DFT results

- AlInN$_2$ (space group Cm, monoclinic): revPBE+D3(BJ) (remark: doubtful: it includes the strain energy of another functional's geometry) ΔE$_f$ -0.68 eV/atom
- Cl$_4$MgZn (space group P2/m, monoclinic), atomically thin sheet, 2L: PBEsol+D3(BJ) E$_{vac}$ − E$_{CBM}$ 3.57 eV
- calcite-type magnesium carbonate, neutral Mg vacancy, 40 atoms/cell: DFT (r2SCAN) average outward relaxation of the first-neighbor shell around the defect 0.124 angstrom, maximum host-atom displacement 0.136 angstrom
- GeSi$_5$ (space group I$\bar{4}$m2, tetragonal), (100) surface, d$_{slab}$ = 7.7 Å, hydrogen termination: HSE06@PBE theoretical lowest direct band-gap energy E$_{dir}$ 1.878 eV
- CdGeTe$_4$Tl$_2$ (space group I$\bar{4}$2m, tetragonal), (100) surface, slab thickness = 12.5 Å: DFT-PBEsol E$_{vac}$ − E$_{CBM}$ 4.61 eV
- GaSe, sheet, under -1% of biaxial strain in its plane: DFT-PBEsol E$_{vac}$ − E$_{CBM}$ 3.53 eV
- Co (cobalt), thin film exposing the (0001) face, roughly 14 Å in thickness, outermost Co sites occupied by Ir: WC average DOS within approximately ±0.2 eV of the Fermi level 1.059 states/eV per atom, spin polarization near E$_F$ -25.89 %, maximum local spin moment 1.707 Bohr magnetons
- Ga$_3$In$_3$LuMg (space group P$\bar{4}$m2, tetragonal), neutral antisite Mg on the Lu sublattice, 32 atoms/cell: PBE+D4 average DOS within approximately ±0.4 eV of the Fermi level 0.428 states/eV per atom
- MoTe$_4$W (space group P$\bar{6}$m2, hexagonal), neutral Mo vacancy, relative to the pure elements, supercell of 24 atoms: rVV10 E$_{form}$ 2.71 eV
- BiBr$_4$Li (space group C2/m, monoclinic): PBE+D3(BJ) volume per atom 29.7 A^3/atom
- NiPdSi$_2$ (space group Pmn2$_1$, orthorhombic), (100) surface, slab thickness = 5.1 Å: DFT-PBE WF 4.51 eV
- GeRu$_2$Si (space group P2$_1$, monoclinic): LAK (remark: doubtful: it includes the strain energy of another functional's geometry) ΔE$_f$ -0.44 eV/atom
- Fe6Co4NiPt (space group C2/m): EAM (force field) (remark: doubtful: it relaxed to a cell whose proportions differ from the given one's by over 8%) volume per atom 11.4 A^3/atom
- YSc5N6 (space group C2/m): PET-MAD-S 1.6 (machine-learned potential) Hill-averaged shear modulus G$_H$ 154.8 GPa, E$_{VRH}$ 362.1 GPa, Poisson's ratio (Voigt–Reuss–Hill average) 0.169, longitudinal wave velocity of the polycrystalline aggregate 9.152 km s⁻¹, v$_t$ (polycrystal) 5.775 km s⁻¹, Debye temperature from elastic constants 829.8 K
- InAlO3 (space group P1), neutral In-on-Al antisite (6-fold site), 30-atom cell: HSE06@PBE theoretical widest gap in the density of states around E$_F$ 3.392 eV, theoretical ε(lowest unoccupied) − ε(highest occupied) 3.392 eV
- Ge$_4$Si$_3$Sn (space group P$\bar{4}$3m, cubic), Mg substituting for Sn, 1-in-4 replacement: PET-OMat-S (machine-learned potential) energy of substitution 0.98 eV
- Cd$_2$SSe (space group P3m1, trigonal), (11$\bar{2}$0) surface, slab thickness = 4.3 Å: HSE06+D3(BJ) theoretical lowest direct band-gap energy E$_{dir}$ 3.173 eV
- β-manganese dioxide (space group P4$_2$/mnm, tetragonal), (100) surface, slab thickness = 11.1 Å: PW91 (remark: not the ground state) WF 6.79 eV [measured: MnO2 (β, P42/mnm): work function 5.38 eV (pyrolytic, n-type, high vacuum after heat treatment)]
- Pt$_2$S$_4$Se$_3$Sn$_2$Te, atomically thin sheet: rev-vdW-DF2 (remark: doubtful: it includes the strain energy of another functional's geometry) mixing energy relative to isostructural SnPtS$_2$Se$_2$ and SnPtS$_2$Te$_2$ sheets 1.667 meV atom⁻¹
- CoNiPt (space group P4/nmm, tetragonal), (100) surface, slab thickness = 3.9 Å: DFT-PBEsol E$_{surf}$ 2.48 J m⁻²
- L12 MnNi$_3$ (space group Pm$\bar{3}$m, cubic): DFT-PBEsol magnetization M 1.16 μ_B/atom [measured: saturation moment per atom 1.1 μB (Cu3Au type, 0 K, ordered)]
- half-Heusler NiSiTi, (110) surface, slab thickness = 3.9 Å: DFT-PBE valence band maximum below the vacuum level 3.85 eV
- GaTa4Se8 (space group F-43m), (001) surface, 5.2 Å film: r2SCAN+rVV10 average DOS within approximately ±0.2 eV of the Fermi level 0.606 states/eV per atom
- AlBSb2 (space group P3m1), Te substituting for Sb (next to 1 Al and 3 B), 1 in 18: DFT-PBEsol energy of substitution 0.81 eV
- HfGeO$_4$ (hafnium germanate) (space group Cmmm, orthorhombic), N substituting for O (next to 1 Ge and 2 Hf), dopant: N, 3.12%: DFT-PBE net spin magnetization integrated over the cell 1 Bohr magnetons, maximum local spin moment 0.486 Bohr magnetons
- AlAsGa$_2$Sb$_2$ (space group Imm2, orthorhombic), (010) surface, slab thickness = 6.4 Å: PBE+D3(BJ) (remark: doubtful: the gap is so narrow that the bands may be crossed or inverted) theoretical E$_{gap}$ 0.05 eV
- alpha-GeSe (space group Pnma), sheet, 1 layer: vdW-DF-cx theoretical lowest direct band-gap energy E$_{dir}$ 1.115 eV [measured: GeSe (Pnma): smallest direct gap 1.52 eV (nanostructure, 4 layers, diffuse reflectance)]
- GaAl2P3 (space group Imm2), (010) surface, 17.4 Å film: HSE06@PBE theoretical E$_{gap}$ 1.84 eV
- GeSSnTe (space group Cm, monoclinic), (010) surface, slab thickness = 8.4 Å: rSCAN E$_{vac}$ − E$_{CBM}$ 3.98 eV
- AlAs$_3$In$_2$ (space group P3m1, trigonal): PET-OMat-S (machine-learned potential) volume per atom 27.5 A^3/atom
- Cs$_2$FI (space group P4/mbm, tetragonal), (100) surface, slab thickness = 4.4 Å: PET-MAD-S 1.6 (machine-learned potential) E$_{surf}$ 0.15 J m⁻²
- Al$_8$As$_7$Sb (space group Pm, monoclinic), neutral interstitial H, 32 atoms/cell: DFT (r2SCAN) (remark: doubtful) net spin magnetization integrated over the cell 0.331 Bohr magnetons, maximum local spin moment 0.043 Bohr magnetons